| Crystal | Space group | Case | measured | Theory | Remark | Result |
|---|---|---|---|---|---|---|
| monoclinic PbZnSe2 | Cm | cell parameters taken from CdZnSe2 | - | PBEsol | - | lowest Γ-point phonon frequency excluding acoustic modes (imaginary reported as negative) 41.67 cm^-1 |
| orthorhombic CrC4 | Pnnm | cell parameters taken from CrB4 | - | vdW-DF-cx | - | DOS within ~0.4 eV of E_F 0.397 states/eV per atom |
| ScCu2Ga | P4/mmm | - | ScCu2Ga (Fm-3m): volume = 14.59 Å³/atom (diffraction) | rev-vdW-DF2 | - | atomic volume 15.6 Å³/atom |
| tetragonal Ta3Fe | P4/mmm | - | - | revTPSS | - | magnetic moment per atom 0.13 Bohr magnetons per atom |
| tetragonal TiSiC2 | P-4m2 | - | - | LDA | - | atomic volume 11.4 Å³/atom |
| Ti3Au2Ga | P4/mmm | on the lattice of Ti3Pt2Ga | - | PBEsol | - | DOS within ~0.2 eV of E_F 0.985 states/eV per atom; Drude plasma energy ħω_p averaged over directions 5.291 eV; ab-plane unscreened plasma frequency 6.065 eV; product of resistivity and electron mean free path, averaged over directions 7.727 10⁻¹⁶ Ω m²; basal-plane ρλ 5.813 10⁻¹⁶ Ω m²; c-axis resistivity–mean free path product 22.64 10⁻¹⁶ Ω m² |
| r-BN | - | -2% uniaxial deformation along [11-20] | unstrained BN (rhombohedral, ABC stacking, R3m): highest zone-centre phonon = 1366 cm⁻¹ (powder, Raman spectroscopy) | r2SCAN+rVV10 | without LO-TO splitting | highest-frequency Γ mode without LO–TO splitting 1421 cm^-1 |
| tetragonal Ti3WAu2 | P4/mmm | - | - | HSE06 | doubtful | magnetic moment per atom 0.19 Bohr magnetons per atom |
| orthorhombic Hf2TiCN2 | Imm2 | - | - | PBEsol | without LO-TO splitting | highest-frequency Γ mode without LO–TO splitting 649 cm^-1 |
| Zn2SnGeN4 | I-4 | - | - | HSE06 | - | Debye temperature derived from elastic moduli 528.9 K |
| antiperovskite Ni3InN | - | - | - | HSE06 | - | formation energy per atom -0.20 eV atom⁻¹ |
| cubic MgZn3Te4 | P-43m | - | MgZn3Te4 (alloy, F-43m): band gap = 2.4 eV (UV-vis-NIR transmittance) | HSE06 | - | calculated minimum vertical band gap 2.257 eV |
| rhombohedral ScIn3AlN5 | R3m | - | - | BLYP | - | hole eff. mass (directional harmonic avg.) 0.523 m₀ |
| ZnSiN2 | I-42d | +1% biaxial strain in the (001) plane | - | r2SCAN | - | ε_⊥ (normal to the (001) plane) -1.108 % |
| rhombohedral BaB2GeO6 | R-3 | -0.75% uniaxial deformation along [0001] | - | PBEsol | - | strain-induced change in total energy 0.160 meV atom⁻¹; tension-positive uniaxial stress -0.583 GPa |
| tetragonal ZrMnPt | P4/nmm | - | - | PBEsol | not the ground state | compression modulus 127 GPa |
| cubic InZnF3 | Pm-3m | - | - | PBEsol | - | lowest Γ-point phonon frequency excluding acoustic modes (imaginary reported as negative) 29.03 cm^-1; average high-frequency dielectric constant 4.047; long-wavelength refractive index n_∞ averaged over polarisation directions 2.012; birefringence (n_e − n_o) 0.000 |
| Na2TlInI4 | P2/m | - | - | GAM | doubtful: it includes the strain energy of another functional's geometry | formation energy per atom -0.99 eV atom⁻¹ |
| rhombohedral RbLaSSe | R3m | cell parameters taken from CsLaSSe | - | HSE06 | - | calculated band-gap energy 3.23 eV |
| Al3InPAsSb2 | Cm | - | - | MACE-MPA-0 (machine-learned potential) | - | polycrystalline longitudinal sound velocity 4.776 km/s; transverse wave speed c_T in a polycrystalline solid 2.554 km/s; Debye temperature derived from elastic moduli 283.3 K |
| monoclinic Si | C2/m | - | Si (Fd-3m): thermal conductivity = 150 W/(m K) (bulk) | PBEsol | - | lowest Γ-point phonon frequency excluding acoustic modes (imaginary reported as negative) 71.02 cm^-1; orientation-averaged phonon thermal conductivity at room temperature 47.49 W m-1 K-1; orientation-averaged phonon thermal conductivity at room temperature for isotopically pure material 48.94 W m-1 K-1 |
| CsCl-type ScZn | - | - | - | PET-OMAD-S (machine-learned potential) | - | shear modulus (VRH average) 41.21 GPa; VRH Young's modulus 104.5 GPa; C11 103.5 GPa; C12 60.57 GPa; C44 63.71 GPa; ν (Hill average) 0.267 |
| InGa6As5Sb2 | Imm2 | +2% biaxial strain in the (001) plane | - | HSE06 | - | calculated band-gap energy 0.46 eV |
| rhombohedral AlB4P3As2 | R3m | under 1.5 GPa | - | r2SCAN | - | length of lattice vector a 3.381 Å; c-axis lattice parameter 42.27 Å; mass per unit volume 3.725 g/cm3; average nearest-neighbor distance 2.015 Å; shortest bond length from P to its first coordination sphere 1.950 Å; distance from P to its farthest first-shell neighbor 2.048 Å |